Simulation summary

According to DFT-HSE06, intermetallic Ca5Ga4Pb (P4/mmm, No. 123) has a theoretical band gap Eg of 0.00 eV.
At the OFR2 level, intermetallic MnAu9Cu2 (P4/mmm, No. 123) (remark: doubtful: it includes the strain energy of another functional's geometry) shows a ΔHf of -0.03 eV per atom.
According to DFT-r2SCAN, monoclinic disilver carbonate (+2% [001] uniaxial strain) has an energy relative to the unstrained structure of 0.469 meV atom⁻¹ and a uniaxial stress σ (positive in tension) of 0.707 GPa.
At the PBEsol+SOC level, intermetallic TiCo4Cu (F-43m, No. 216) shows a theoretical band gap Eg of 0.00 eV.
According to MACE-MPA-0 (machine-learned potential), the barium scandium rhodium oxide BaScRhO6 (P312, No. 149) has a lowest zone-center optical phonon frequency (negative if imaginary) of 64.31 cm⁻¹.
According to MACE-MPA-0 (machine-learned potential), intermetallic UV2 (Fd-3m, No. 227) (+3% [001] uniaxial strain) has a lowest zone-center optical phonon frequency (negative if imaginary) of 29.93 cm⁻¹.
At the DFT-PBEsol level, ordered In0.5Ga0.5P0.5Sb0.5 (P2221, No. 17) shows a volume per atom of 26.8 Å³ per atom.
According to DFT-r2SCAN, the copper tin telluride Cu2SnTe3 (Imm2, No. 44) has a mean density of states in a window of roughly ±0.2 eV centred on EF of 0.093 states/eV per atom.
According to DFT-PBEsol, Ta2W3C2N3 (Amm2) (-1.5% biaxial strain in the (010) plane) has a volume per atom of 10.2 Å³ per atom.
When GeTe (Fm-3m) is measured, the volume is 27.16 Å³/atom (diffraction). At the rVV10 level, germanium(II) telluride (GeTe) (I4/mmm, No. 139) shows a volume per atom of 29.2 Å³ per atom.
At the PET-OMAD-S (machine-learned potential) level, intermetallic Pt3Cu2 (R-3m, No. 166) shows an elastic stiffness constant C44 of 39.59 GPa, a ν (Hill average) of 0.359, a polycrystalline P-wave velocity of 4.248 km s⁻¹, a transverse wave speed cT in a polycrystalline solid of 1.992 km s⁻¹ and a Debye temperature ΘD from the average sound velocity of 278.6 K.
According to DFT-HSE06, Cs2RbIrO6 (Fm-3m) has a theoretical band gap Eg of 1.50 eV.